| Formula | Space group | System | Theory | Remark | Result | experimental value |
|---|---|---|---|---|---|---|
| SrSbPO6 | P312 | - | SevenNet-0 (machine-learned potential) | - | shear modulus (Hill average) 50.05 GPa; Young's modulus (Hill average) 129.8 GPa; elastic constant C11 241.0 GPa; elastic constant C12 113.9 GPa; elastic constant C13 52.20 GPa; elastic constant C33 122.2 GPa | - |
| AlInPSb | P3m1 | - | PET-OMat-S (machine-learned potential) | - | lowest optical phonon at the zone centre (negative if imaginary) 47.91 cm⁻¹; mean lattice thermal conductivity at 300 K 23.21 W/(m K); lattice thermal conductivity across the c axis at 300 K 24.01 W/(m K); lattice thermal conductivity along the c axis at 300 K 21.61 W/(m K); mean lattice thermal conductivity at 300 K with a single isotope of each element 23.37 W/(m K) | - |
| MnNiCaGe2 | I-4m2 | - | PET-OMat-S (machine-learned potential) | - | lowest optical phonon at the zone centre (negative if imaginary) 105.5 cm⁻¹ | - |
| Ag2BaS2 | P-3m1 | - | DFT-PBEsol | - | volume 23 Å³/atom | volume = 23.97 Å³/atom (diffraction) |
| AlGeTe2 | R-3m | - | DFT-r2SCAN | - | density 5.762 g/cm³; mean distance to the nearest neighbour 2.923 Å; lattice constant a 4.148 Å; lattice constant c 20.58 Å; mean distance from the Al site to its 6 nearest neighbours 2.899 Å | - |
| MoN | P63/mmc | ε = +1.5% along [0001], all other strain components zero | DFT-r2SCAN | - | mean distance to the nearest neighbour 2.168 Å; shortest distance from Mo to its first shell of neighbours 2.147 Å; longest distance from Mo to its first shell of neighbours 2.231 Å | - |
| Hg4Cd2Se3S3 | P1 | - | MACE-MPA-0+D3(BJ) (machine-learned potential) | - | bulk modulus 50 GPa | - |
| Cu2Si | P-62m | - | N12 | - | volume 12 Å³/atom | - |
| Zr3Ge2Sn | P3m1 | - | optB88-vdW | doubtful: it includes the strain energy of another functional's geometry | energy of formation 0.1 eV/atom | - |
| wurtzite CdO | P63mc | -1% uniaxial strain along [1-100] | DFT-r2SCAN | - | energy relative to the unstrained cell 0.272 meV/atom; uniaxial stress, positive in tension -0.419 GPa | - |
| Sr2Ca2Ru4SiGe3 | I4mm | - | DFT-r2SCAN | - | energy of formation -0.6 eV/atom | - |
| GaInSc2N4 | Cmmm | +3.6% biaxial strain parallel to (100), zero out-of-plane strain | DFT-r2SCAN | - | mean distance to the nearest neighbour 2.242 Å; shortest distance from Sc to its first shell of neighbours 2.274 Å; longest distance from Sc to its first shell of neighbours 2.358 Å | - |